Computed values

zinc-blende GaAs (space group F-43m), -4.5% uniaxial strain along [111], other dimensions held; revPBE (remark: without LO-TO splitting); highest optical phonon frequency at Γ: 273 1/cm [experiment: unstrained GaAs (F-43m): highest zone-centre phonon = 269 cm⁻¹ (far-infrared ellipsometry)]
molybdenum phosphide (space group No. 109); DFT (PBEsol); theoretical density: 7.430 g/cm³; mean nearest-neighbour distance: 2.439 Å; cell length a: 3.195 Å; c: 11.11 Å; avg. NN distance at the Mo site (6 neighbors): 2.443 Å [experiment: MoP (hexagonal, P-6m2): density = 7.34 g/cm³ (298 K)]
VW2NbS8 (space group No. 25), (010) plane strained biaxially by +1.5%, remaining dimensions unchanged; PBE+D3(BJ); mean nearest-neighbour distance: 2.400 Å; distance from vanadium to the closest atom in its first coordination shell: 2.365 Å; maximum first-shell bond length around vanadium: 2.395 Å
PtNi3GeSi3 (space group No. 6), +3% uniaxial deformation along [100]; SevenNet-l3i5 (machine-learned potential); strain energy: 3.145 meV per atom; uniaxial stress (tension positive): 2.419 GPa
InB2N3 (space group No. 8), shear strain of +4.5% between the [100] and [010] directions; PBE0@PBE; theoretical band gap Eg: 4.2 eV
sodium disilicate (space group No. 37), (001) plane strained biaxially by +1%; DFT (PBE); effective mass of electrons: 0.51 m_0
MnCo2 (space group No. 164), [1-100] axis strained by +2%, remaining dimensions unchanged; DFT-LDA; theoretical band gap Eg: 0.0 eV
Na2InCl3 (space group No. 164); WC; volume: 25 Å³/atom